First-principles data

Crystal, Space group, System, experimental value, Functional, Remark, Result
Cd2BeSeTe2, "Imm2, orthorhombic", -, -, GGA-PBEsol, -, heat of formation -0.38 eV per atom
TlMgZnBO3Br2, "R3, rhombohedral", -, -, PBE0, -, V/N 23.6 Å³ per atom
Rb3AgO2, Ibam, -, -, HSE06 hybrid DFT, -, computed min. direct gap 2.830 eV
Hf2TiCN2, "I4/mmm, tetragonal", -, -, r2SCAN meta-GGA, -, V/N 11.2 Å³ per atom
YPd2Cd, "P6_3/mmc, hexagonal", under 9 GPa, -, MN12-SX, -, average DOS within approximately ±0.2 eV of the Fermi level 0.362 states/eV per atom
IrSiGe, "Pmn2_1, orthorhombic", -, -, HSE12, without LO-TO splitting, maximum zone-center phonon frequency (no LO-TO splitting) 460 cm-1
palladium diselenide, "Pa-3, cubic", under 4 GPa, -, SG4, -, lowest optical phonon frequency at Γ (imaginary shown as negative) 52.20 cm-1
CoCuPd8, "Cmmm, orthorhombic", under 3 GPa, -, r2SCAN meta-GGA, -, a 3.894 Å; unit cell dimension b 18.58 Å; c-axis lattice parameter 3.895 Å; density ρ 11.48 g/cc; average nearest-neighbor distance 2.650 Å; shortest Pd–neighbor distance in the first coordination shell 2.580 Å
Al3NPAs, P3m1, +2% uniaxial strain along [1-100], -, GGA-PBEsol, -, V/N 17.7 Å³ per atom
In2AlGaSe4, "P1, triclinic", biaxially strained by +0.8% in the (001) plane, -, r2SCAN meta-GGA, without LO-TO splitting, maximum zone-center phonon frequency (no LO-TO splitting) 379 cm-1
zinc(II) selenide, -, biaxially strained by -1% in the (110) plane, unstrained ZnSe (F-43m): volume 22.76 Å³/atom (diffraction), TM, -, V/N 22.0 Å³ per atom
Ca2Ni3, "P-3m1, trigonal", -, -, PET-OMat-S (machine-learned potential), -, polycrystalline shear modulus in the Voigt-Reuss-Hill approximation 22.61 GPa; VRH Young's modulus 56.92 GPa; C11 116.2 GPa; C12 40.74 GPa; C13 7.20 GPa; C33 52.25 GPa
Ag2TiCl6, R-3, -, -, r2SCAN meta-GGA, without LO-TO splitting, maximum zone-center phonon frequency (no LO-TO splitting) 320 cm-1
Sc2Si, "Cmcm, orthorhombic", in the Y2Si lattice, -, r2SCAN meta-GGA, -, average DOS within approximately ±0.2 eV of the Fermi level 0.639 states/eV per atom; intraband plasma frequency ωp (isotropic average) 1.647 eV; direction-averaged ρλ 42.96 10⁻¹⁶ Ω m²
TeCl3, "Cm, monoclinic", under 2 GPa, -, HSE06+D3, -, V/N 27.1 Å³ per atom
Y2ScRh3Ni3In3, "Imm2, orthorhombic", -, -, r2SCAN meta-GGA, -, lowest optical phonon frequency at Γ (imaginary shown as negative) 56.53 cm-1
sodium metaantimonite, "C2/c, monoclinic", -, -, GGA-PBEsol, -, V/N 15.2 Å³ per atom
Ba2SrIn2As3P, "Cm, monoclinic", -, -, HSE06 hybrid DFT, -, heat of formation -0.96 eV per atom
InFeB2O6, "R-3, rhombohedral", -, -, DFT-LDA, not the ground state, largest atomic spin magnetic moment 3.977 μ_B
Cu5S4Te, R3m, -, -, rMS-RPBEl, doubtful: it includes the strain energy of another functional's geometry, heat of formation -0.02 eV per atom
TaWRu3Co3, "P4mm, tetragonal", -, -, SevenNet-0 (machine-learned potential), -, lowest optical phonon frequency at Γ (imaginary shown as negative) 85.11 cm-1
TiIn3, I4/mmm, -, -, HSE06 hybrid DFT, -, lowest optical phonon frequency at Γ (imaginary shown as negative) 80.07 cm-1
Rh2PtAl3, P4/mmm, on the lattice of Rh2CuAl3, -, vdW-DF3-opt1, -, average DOS within approximately ±0.2 eV of the Fermi level 0.450 states/eV per atom
BaLa2Ru, "R3m, rhombohedral", -, -, MS-B86bl, -, heat of formation -0.11 eV per atom
Rb2Ga2SiGe, "P-6m2, hexagonal", biaxially strained by +2% in the (0001) plane, -, HSE06 hybrid DFT, without LO-TO splitting, maximum zone-center phonon frequency (no LO-TO splitting) 330 cm-1
Ta2MoZn, "P4/mmm, tetragonal", -, -, r2SCAN meta-GGA, -, phonon-limited basal-plane resistivity at 300 K 17.50 uOhm cm; phonon resistivity ρph parallel to c at T = 300 K 17.55 uOhm cm; λe-ph 0.203; conduction-electron mean free path at 300 K 12.77 nm
Sc3Bi2Se, "Immm, orthorhombic", -, -, r2SCAN meta-GGA, -, V/N 24.9 Å³ per atom
CoSn2, I4/mcm, -, -, DFT-LDA, -, lowest optical phonon frequency at Γ (imaginary shown as negative) 105.0 cm-1
silicon(IV) sulfide, "P3_221, trigonal", -, SiS2 (I-42d): volume 21.34 Å³/atom (diffraction), PET-OMat-S (machine-learned potential), -, V/N 22.2 Å³ per atom
Cd3ZnTe4, P-4m2, -, -, HSE06@PBE, -, computed band gap 1.58 eV
Ba2La2InGa3Al4, "I4mm, tetragonal", -, -, HSE06 hybrid DFT, -, average DOS within approximately ±0.4 eV of the Fermi level 0.578 states/eV per atom
Mg3PCl3, "Pm-3m, cubic", -, -, GGA-PBEsol, -, bulk modulus 56 GPa